First-principles data

Neutral H at an interstitial site in Nb3Pd (space group Pm-3n) (32-atom cell) was studied in r2SCAN meta-GGA, where its maximum change in position of a host atom equals 0.160 Å.
A Re-for-Mg substitution in calcium titanate-type MgAl2O4 (1 in 6) was studied in SCAN+rVV10, where its total magnetization of the cell equals 0.999 μ_B and its largest on-site spin moment equals 0.837 μ_B.
GdNbO4(110) (space group C2/c) (4.8 Å film) was studied in HSEsol (remark: doubtful: the k-points may have missed a band edge, or a crossing of bands), where its computed band gap equals 5.41 eV. When bulk GdNbO4 (monoclinic fergusonite, C2/c) is measured, the band gap is 4.93 eV (powder, UV-vis diffuse reflectance).
InSbTe2S (space group Cm) was studied in r2SCAN+D3(BJ), where its E_form equals -0.33 eV per atom.
A Li-for-Nb substitution in A15 Nb3Rh (1 in 24) was studied in HSE06 hybrid DFT, where its N(E) within ~0.4 eV of E_F equals 0.519 states/eV per atom.
Cu2Ni3Ge2 (space group R-3m) was studied in DFT-LDA, where its E_form equals -0.17 eV per atom.
As substituting for P in MgIn2P2 (space group P63/mmc) (1 in 16) was studied in DFT (PBEsol), where its N(E) within ~0.4 eV of E_F equals 0.089 states/eV per atom.
An In-for-Hg substitution in KHgC2N2I (space group Cmcm) (1 in 6) was studied in r2SCAN meta-GGA, where its substitutional energy equals 0.83 eV.
Within DFT-LDA, a Na-for-Rh substitution in CsCl-type RhIn (space group Pm-3m) (1 in 16) is found to have a N(E) within ~0.4 eV of E_F of 0.489 states/eV per atom.
A two-dimensional structure of Li2PdI6 (space group P-31m) (1 layer) was studied in HSE06+BSE, where its ground-state direct-exciton binding energy equals 1.090 eV and its E_X (lowest bright state) equals 0.698 eV.
Within HSE06 hybrid DFT, neutral Cu at an interstitial site in CsKMg2Sb2 (space group P4mm) (24-atom cell) is found to have a computed largest energy gap near the Fermi level of 0.905 eV, a computed energy gap between occupied and unoccupied states of 0.183 eV, a total magnetization of the cell of 1 μ_B and a largest on-site spin moment of 0.120 μ_B.
Within DFT (PBEsol), Hf2MnPd9 (space group P4/mmm) is found to have a N(E) within ~0.4 eV of E_F of 0.494 states/eV per atom, a spin polarization near the Fermi level of 15.96 % and a largest on-site spin moment of 4.014 μ_B.
Neutral interstitial N in ordered Hf1.5Zr0.5N (space group P-3m1) (36-atom cell, from the pure elements) was studied in PET-OMAD-S (machine-learned potential), where its formation enthalpy equals -3.67 eV.
Within PBEsol+SOC, a Ni-for-Co substitution in Ti3CoZn2 (space group P4/mmm) (1 in 4) is found to have a N(E) within ~0.4 eV of E_F of 1.025 states/eV per atom, a total magnetization of the cell of 0.570 μ_B, a largest on-site spin moment of 0.541 μ_B and a maximum absolute m_orb over all atomic sites of 0.023 μ_B.
Sr2CaAu(100) (space group Pnma) (11.9 Å film) was studied in HSE06 hybrid DFT, where its vacuum work function equals 2.64 eV.
A Cu-for-Co substitution (next to 12 Co) in Co23B6 (space group Fm-3m) (1 in 23) was studied in r2SCAN meta-GGA, where its N(E) within ~0.4 eV of E_F equals 0.858 states/eV per atom, its spin polarization near the Fermi level equals -59.05 %, its total magnetization of the cell equals 32.02 μ_B and its largest on-site spin moment equals 2.218 μ_B.